DFT (r2SCAN) run on FeNbSe4 (Cm), +1% biaxial strain in the (100) plane finished: D(E_F) = 0.240 states/eV per atom
DFT (PBE) run on BaSrZr2O6 (R3m, no. 160), +2.25% biaxial strain in the (0001) plane finished: calculated direct band gap = 3.000 eV
TPSS run on rock-salt TiN (Fm-3m), -1.2% uniaxial strain along [111] finished: density of states within about 0.2 eV of the Fermi energy = 0.414 states/eV per atom, average v_F = 7.153 10⁵ m/s, strain energy = 2.014 meV atom⁻¹, longitudinal stress in uniaxial tension (+) or compression (−) = -4.973 GPa
DFT (r2SCAN) run on anatase titanium dioxide finished: calculated energy gap = 2.48 eV [measured: band gap 3.2 eV (anatase)]
DFT (r2SCAN) run on Sr2AlTaO6 (P4/mmm) finished: calculated energy gap = 1.42 eV
DFT (PBE) run on Zr3GeO8 (I-42m, no. 121) finished: lattice parameter a = 5.039 angstrom, unit cell dimension c = 10.56 angstrom, ρ_calc = 5.876 g/cc, average nearest-neighbor distance ⟨d_NN⟩ = 1.962 angstrom, shortest Zr–neighbor distance in the first coordination shell = 2.053 angstrom, d_max from Zr to its first coordination shell = 2.230 angstrom [measured: a = 5.005, c = 10.55 Å (neutron diffraction)]
DFT (PBEsol) run on CdMg4O5 (I-4m2), -0.8% biaxial strain in the (001) plane (remark: doubtful) finished: directionally averaged hole effective mass (harmonic mean) = 1.426 m_e
LDA+SOC run on alpha-cesium chloride (Pm-3m, no. 221) finished: calculated energy gap = 4.97 eV [measured: band gap 8.3 eV]
DFT (PBE) run on Ag5NI2 (R-3m, no. 166) finished: average volume per atom = 23.7 Å^3/atom
DFT (PBEsol) run on BaZrS2F2 (P4mm, no. 99) finished: average volume per atom = 17.3 Å^3/atom
DFT (PBEsol) run on wurtzite indium antimonide (P6_3mc, no. 186), +2% biaxial strain in the (0001) plane, other dimensions held finished: strain energy = 7.382 meV atom⁻¹, average in-plane normal stress (+ tensile, − compressive) = 1.863 GPa
rSCAN run on Na2TaNbO6 (R3, no. 146) finished: calculated direct band gap = 3.139 eV